Calculated properties

manganese selenide (I-4m2), using the MnS cell parameters / DFT-PBE / net moment: 0.00 μB per atom
orthorhombic magnesium silicon nitride (Pna2_1), (010) plane strained biaxially by +2.4%, remaining dimensions unchanged / PBE0@PBE / computed smallest direct gap: 6.116 eV [lab value: MgSiN2 (Pna21): smallest direct gap 6.35 eV (film, optical transmittance)]
Sn2Sb2Te5 (R3m), (0001) plane strained biaxially by +1% / r2SCAN+rVV10 / lattice constant a: 4.384 Å / lattice constant c: 54.23 Å / density: 6.177 g/cm³ / mean distance to the nearest neighbour: 3.024 Å / shortest distance from Te to its first shell of neighbours: 2.976 Å / longest distance from Te to its first shell of neighbours: 3.366 Å
ZnCd2Cl6 (C2/m), (010) plane strained biaxially by -0.8% / DFT (LDA) / computed band gap: 3.55 eV
HgCd2S2Se (P3m1) / PET-OMAD-S (machine-learned potential) / volume: 26.0 Å³ per atom
Zr4C3N (R-3m) / DFT-PBE / energy of formation: -1.19 eV per atom
HfTaC2 (P4/mmm), on the lattice of VTaC2 / SevenNet-l3i5 (machine-learned potential) / shear modulus (Hill average): 226.2 GPa / Young's modulus (Hill average): 583.8 GPa / elastic constant C11: 736.0 GPa / elastic constant C12: 442.7 GPa / elastic constant C13: 201.5 GPa / elastic constant C33: 1012 GPa [lab value: unstrained HfTaC2 (alloy, Fm-3m): Young's modulus 549 GPa (95.7% dense)]
Ti8LiO13 (R-3) / DFT-PBEsol / lattice constant a: 7.673 Å / lattice constant c: 13.88 Å / density: 4.207 g/cm³ / mean distance to the nearest neighbour: 1.976 Å / shortest distance from Li to its first shell of neighbours: 2.743 Å / longest distance from Li to its first shell of neighbours: 3.453 Å